First-principles data

Within HSE06@PBE, ordered Sn₀.₅Ge₀.₅Se [R3m, no. 160] (remark: doubtful: the step to a band edge, which was taken from another method's bands, may not hold here) is found to have a calculated VBM–CBM gap of 0.29 eV.

Experiment gives WS2 (R3m) an optical gap of 2.02 eV (film, 1 layer, photoluminescence band centre). Within PBE, a sheet of rhombohedral tungsten disulfide (number of layers: 2) is found to have a calculated VBM–CBM gap of 1.40 eV.

Within PBEsol, the (11-20) facet of VWCN [R3m, no. 160] (9.0 Å thin film) is found to have a calculated VBM–CBM gap of 0.00 eV.

Within LDA, the (010) surface of AgTlSe [Pnma] (9.2 Å film) is found to have a calculated VBM–CBM gap of 1.13 eV.

Within r2SCAN, a sheet of ordered In₀.₅Ga₀.₅Se [R3m, no. 160] (number of layers: 2) is found to have a calculated VBM–CBM gap of 1.41 eV.

Within optB88-vdW, Ca₂Ti₂MnO₈ [C2/m, no. 12] is found to have a calculated VBM–CBM gap of 1.84 eV.

Experimentally, ReSSe (alloy, P-1) has an optical gap of 1.39 eV (exciton peak in optical absorption). Within HSE06@PBE, ReSSe [P-1, no. 2] is found to have a calculated VBM–CBM gap of 1.67 eV.

In experiments on bulk GeO2 (rutile, P42/mnm), the band gap is 4.68 eV (10 K, optical absorption). Within HSE06@PBE, the (001) facet of rutile germanium dioxide [P4₂/mnm, no. 136] (7.3 Å thin film) is found to have a calculated VBM–CBM gap of 2.01 eV.

The (10-10) surface of Ga3PAs2 [P63mc] (10.2 Å film) was studied in HSE06@PBE, where its calculated VBM–CBM gap equals 1.70 eV.

The (010) surface of Nb6AsP5 [Imm2] (10.0 Å film) was studied in PBE, where its calculated VBM–CBM gap equals 0.00 eV.

A (010) film of calcium diantimonide (roughly 9 Å in thickness, outermost Ca sites occupied by La) was studied in HSE06+D3(BJ), where its calculated VBM–CBM gap equals 0.00 eV.

Mg₂CdZnSO₃ [Pm, no. 6] was studied in PBEsol, where its calculated VBM–CBM gap equals 0.69 eV.